Calculations on face-centered cubic Ru with DFT-r2SCAN yield an electronic density of states near the Fermi level (within about 0.4 eV) of 0.999 states/eV per atom.

With DFT-PBEsol, we obtain for ZnNi2O4 [Fd-3m] a net magnetization of 0.29 Bohr magnetons per atom.

Calculations on the (010) surface of h-TiAl2 (slab thickness = 17.9 Å) with optB88-vdW yield an electronic density of states near the Fermi level (within about 0.2 eV) of 0.444 states/eV per atom.

With DFT-PBE, we obtain for Co2PtPd [Pmmm] a Poisson's ratio (Hill) of 0.292, a longitudinal wave velocity of the polycrystalline aggregate of 4.979 km/s, a S-wave velocity of the polycrystalline material of 2.700 km/s and a Debye temperature (elastic) of 377.6 K.

Calculations on the (001) surface of rutile (TiO2) (slab thickness = 7.4 Å) with DFT-HSE06 yield a computed direct gap Eg,dir of 3.218 eV. Measurements on bulk TiO2 (rutile, P42/mnm) find a smallest direct gap of 3.2 eV.

Calculations on P incorporated on the O sublattice in SrCaO2 [R-3m] (substituted fraction x = 1/14) with DFT (LDA) yield a computed widest band gap in the vicinity of the Fermi level of 1.682 eV and a computed energy of the lowest unoccupied state relative to the highest occupied state of 0.000 eV.

With DFT-r2SCAN, we obtain for M'-YTaO4 a computed widest band gap in the vicinity of the Fermi level of 4.502 eV and a computed energy of the lowest unoccupied state relative to the highest occupied state of 4.502 eV. Measurements on it find a band gap of 5.1 eV (powder, absorption edge and luminescence excitation).

With LDA (VWN), we obtain for the (0001) surface of Ge [P63/mmc] (slab thickness = 12.4 Å) an electronic density of states near the Fermi level (within about 0.2 eV) of 0.467 states/eV per atom.

Calculations on the (11-20) surface of GaAlSb2 [R3m] (slab thickness = 6.6 Å) with DFT-PBE yield a CBM depth below vacuum of 4.66 eV.

With vdW-DF2, we obtain for Ca incorporated on the Y sublattice in MgYAg [P31m] (substituted fraction x = 1/9) (remark: doubtful: it includes the strain energy of another functional's geometry) a substitutional energy of -0.16 eV.

Calculations on KF [Fm-3m] with B3LYP yield a computed band gap of 8.49 eV. Experimentally, KF (Fm-3m) has a band gap of 10.7 eV (rocksalt).

With vdW-DF2, we obtain for TaNbO5 [Pmc21] a volume per atom of 17.6 Å³/atom.

Calculations on the (001) surface of rock-salt CsCl (slab thickness = 10.3 Å) with DFT-PBE yield an ionization energy of 5.77 eV. Experimentally, CsCl (Pm-3m) has an ionisation energy of 7.71 eV (photoelectric threshold).

Calculations on hexagonal close-packed Al with revPBE+D3(BJ) yield an electronic density of states near the Fermi level (within about 0.2 eV) of 0.397 states/eV per atom and an average vF of 14.77 10⁵ m/s.

Calculations on PbI2 [P42/mnm] with MACE-MPA-0 (machine-learned potential) yield a volume per atom of 48.5 Å³/atom. Experiment gives PbI2 (R-3m) a volume of 41.84 Å³/atom (diffraction).

With HSE06@PBE, we obtain for N incorporated on the O sublattice in LiInO2 [R-3m] (substituted fraction x = 1/14) a computed energy of the lowest unoccupied state relative to the highest occupied state of 1.792 eV, a net spin magnetisation per cell of 1 Bohr magnetons and a largest single-site spin moment (m_max) of 0.245 Bohr magnetons.

Calculations on BaPbSSe [R3m] with DFT-PBE yield an a of 4.493 Å, a length of lattice vector c of 21.87 Å, a crystallographic density Dx of 5.936 g/cm3, a nearest-neighbor distance averaged over all atoms of 3.126 Å and a minimum distance between any two atoms of 3.117 Å.

Calculations on a sheet of Hf2ZrS6 [C2/m] (2 layers) with PBE+D3(BJ) yield a nearest-neighbor distance averaged over all atoms of 2.544 Å, a vertical distance between the top and bottom atoms of 8.692 Å and an average interlayer spacing of 5.774 Å.

Calculations on a neutral P vacancy in Mg4PbP2As2 [P4/mmm] (relative to the pure elements, supercell of 36 atoms) with DFT-PBEsol (remark: doubtful: the cells may differ in a second way, such as a distortion that only some of them made, so their differences needn't come from the stated change) yield a defect formation energy of -0.90 eV.

Calculations on a neutral Ru vacancy in Ba3CaRu2O9 [P63/mmc] (30-atom cell) with AM05 (remark: doubtful: the moment doesn't fit the electron count, so bands are partly filled on this k-mesh) yield a net spin magnetisation per cell of 4.124 Bohr magnetons and a largest single-site spin moment (m_max) of 0.909 Bohr magnetons.

With DFT-PBEsol, we obtain for WMoN2 [P-3m1] an electronic density of states near the Fermi level (within about 0.2 eV) of 0.434 states/eV per atom, an average vF of 7.478 10⁵ m/s, a Voigt–Reuss–Hill shear modulus of 249.4 GPa, a VRH-averaged elastic modulus E of 618.6 GPa, an elastic modulus C11 of 649.8 GPa and an elastic modulus C12 of 243.5 GPa.

Calculations on the (100) surface of WMo [Cmmm] (slab thickness = 11.0 Å) with DFT-PBEsol yield an electronic density of states near the Fermi level (within about 0.2 eV) of 0.887 states/eV per atom.

With rev-vdW-DF2, we obtain for Fe incorporated on the Mo sublattice (next to 6 Se) in WMoSe3Te [P3m1] (substituted fraction x = 1/6) a net spin magnetisation per cell of 1.922 Bohr magnetons and a largest single-site spin moment (m_max) of 1.333 Bohr magnetons.

With MACE-MPA-0 (machine-learned potential), we obtain for SrCu2Ge2 [I4/mmm] a volume per atom of 19.1 Å³/atom.

With DFT-PBE, we obtain for In incorporated on the Sn sublattice in rock-salt SnSe (substituted fraction x = 1/16) (remark: doubtful) a net spin magnetisation per cell of 0.402 Bohr magnetons and a largest single-site spin moment (m_max) of 0.076 Bohr magnetons.

Calculations on the (10-10) surface of ZrTi2N3 [P-3m1] (slab thickness = 5.3 Å) with DFT-PBEsol yield a nearest-neighbor distance averaged over all atoms of 1.943 Å, a z_max − z_min of the slab's atomic positions of 4.147 Å and a minimum distance between any two atoms of 1.904 Å.

With PET-MAD-S 1.6 (machine-learned potential), we obtain for Bi2GaAlSb4 [I-42m] an elastic modulus C11 of 36.79 GPa, an elastic modulus C12 of 35.93 GPa, an elastic modulus C13 of 35.07 GPa, an elastic modulus C33 of 70.63 GPa, an elastic modulus C44 of -35.76 GPa and an ω_max(Γ) of the simulation cell of 280.1 cm⁻¹.

Calculations on CuGaAsCl [Cc] with DFT-PBE yield a computed band gap of 0.28 eV.

Calculations on the (010) surface of PbSiGe2 [Cm] (slab thickness = 4.2 Å) with DFT-PBE yield a nearest-neighbor distance averaged over all atoms of 2.488 Å, a z_max − z_min of the slab's atomic positions of 3.291 Å and a minimum distance between any two atoms of 2.383 Å.

Calculations on the (11-20) surface of Cd2SeTe [P3m1] (slab thickness = 9.1 Å) with DFT-HSE06 yield a computed band gap of 2.23 eV.

Calculations on TiTaRu2 [P4/mmm] with DFT-PBE (remark: doubtful: it includes the strain energy of another functional's geometry) yield a formation energy of -0.54 eV per atom.

Calculations on Si2CGe [R3m] with DFT-PBEsol yield an electronic density of states near the Fermi level (within about 0.4 eV) of 0.237 states/eV per atom.